First-principles data

GGA-PBE predicts that ordered Hf0.25Zr0.75Se2 in I-42m, No. 121 has a formation energy of -1.1 eV/atom.

PET-OMat-S (machine-learned potential) gives TaW2Mo2 in Fmm2, No. 42 ([001]–[100] shear strain: +0.75%) an energy relative to the unstrained cell of 0.296 meV/atom and a shear stress of 0.760 GPa.

PET-OMat-S (machine-learned potential) predicts that ordered InP0.25As0.25Sb0.5 in Pm, No. 6 has a volume of 32 Å³/atom.

GGA-PBE gives Mg3SSeTe in Imm2, No. 44 a mean electron effective mass of 0.22 m_e.

PET-OMat-S (machine-learned potential) gives Sc2GaN3 in Immm, No. 71 (under uniaxial strain of +2.4% in the [100] direction) an energy relative to the unstrained cell of 6.808 meV/atom and a uniaxial stress, positive in tension of 8.088 GPa.

rVV10 predicts that AlBCSe in P3m1, No. 156 has a density of 4.184 g/cm³, a mean distance to the nearest neighbour of 2.091 Å, a lattice constant a of 2.878 Å, a lattice constant c of 7.126 Å and a mean distance from the Se site to its 3 nearest neighbours of 2.651 Å.

GGA-PBEsol predicts that molybdenum phosphide (MoP) in P-6m2, No. 187 (under an applied pressure of 5 GPa) has a lattice constant a of 3.182 Å, a lattice constant c of 3.161 Å, a density of 7.605 g/cm³, a mean distance to the nearest neighbour of 2.423 Å, a shortest distance from Mo to its first shell of neighbours of 2.423 Å and a longest distance from Mo to its first shell of neighbours of 2.423 Å. In the lab, MoP (WC type, P-6m2) at ambient pressure shows a = 3.223, c = 3.191 Å. In the lab, MoP (hexagonal, P-6m2) at ambient pressure shows a density of 7.34 g/cm³ (298 K).

MACE-MPA-0+D3(BJ) (machine-learned potential) gives rhodium(III) oxide (Rh2O3) in R-3c, No. 167 (+1.5% biaxial strain parallel to (10-10)) a volume of 11 Å³/atom.

RPBE gives cubic calcium hafnate (under an applied pressure of 1.5 GPa) a mean electron effective mass of 0.53 m_e.

PBE+D3(BJ) predicts that TaSnTe4 in P2/m, No. 10 has a mean distance from the Sn site to its 6 nearest neighbours of 3.007 Å.

GGA-PBE predicts that Sr2CuWSe6 in Fm-3m, No. 225 has a volume of 25 Å³/atom.

GGA-PBE gives ordered Sn0.125Si0.875 in Pm, No. 6 (fixed GeSi7 cell) a mean distance to the nearest neighbour of 2.349 Å and a mean distance from the Sn site to its 4 nearest neighbours of 2.514 Å.

GGA-PBEsol predicts that CaCd2P2 in P-3m1, No. 164 has a lattice constant a of 4.252 Å, a lattice constant c of 6.930 Å, a density of 5.002 g/cm³, a mean distance to the nearest neighbour of 2.672 Å, a shortest distance from Ca to its first shell of neighbours of 2.959 Å and a longest distance from Ca to its first shell of neighbours of 2.959 Å. Measurements on it find a = 4.277, c = 7.031 Å (diffraction) and a density of 4.87 g/cm³ (CaAl2Si2 type, X-ray density, X-ray diffraction).

GGA-PBEsol gives a 2D sheet of tungsten ditelluride (WTe2) (uniaxial strain of +3% parallel to the shortest primitive vector, no Poisson relaxation) an electron affinity of 3.8 eV.

GGA-PBEsol predicts that PtCo3SiS2 in R-3m, No. 166 (under an applied pressure of 20 GPa) has a net magnetic moment of 0.2 μB/atom.

PET-OMat-S (machine-learned potential) gives Co5Ru3 in P-6m2, No. 187 an elastic constant C44 of 98.97 GPa, a Poisson's ratio (Hill average) of 0.275, a longitudinal speed of sound in a polycrystal of 6.046 km/s, a transverse speed of sound in a polycrystal of 3.369 km/s and an elastic Debye temperature of 484.8 K.

PBE+D3(BJ) predicts that ordered SnSe0.75S1.25 in Cm, No. 8 (+0.75% biaxial strain parallel to (001)) has a mean electron effective mass of 0.37 m_e.

PET-MAD-S 1.6 (machine-learned potential) gives HfTiVN3 in P-3m1, No. 164 (0% unlike-species pairs, P-3m1 ordering) a formation energy of -1.7 eV/atom.

rigid-ion Morse (force field) gives SnSiO4 in Cmmm (+1.5% biaxial strain in the (010) plane, other dimensions held) an energy relative to the unstrained cell of 9.789 meV/atom and a mean in-plane stress, positive in tension of 9.989 GPa.

RPBE predicts that Pb2FeNbO6 in Fm-3m (no spin) (remark: doubtful) has a density of states within about 0.4 eV of the Fermi level of 0.422 states/eV per atom.

PET-OMAD-S (machine-learned potential) gives hexagonal-diamond germanium in P6_3/mmc, No. 194 a volume of 23 Å³/atom. As measured, Ge (Fd-3m) has a volume of 22.64 Å³/atom (298 K, diffraction).

GGA-PBE predicts that Mn21B6Pb2 in Fm-3m, No. 225 has a net magnetic moment of 0.8 μB/atom.

DFT-LDA predicts that ordered Sc0.25Ga0.25Al0.5N in P-42m, No. 111 has a volume of 11 Å³/atom.

GGA-PBE gives ordered Hf0.5Zr0.25Ti0.25N in P2/m, No. 10 (-1.5% biaxial strain parallel to (001), zero out-of-plane strain) a density of states within about 0.2 eV of the Fermi level of 0.362 states/eV per atom.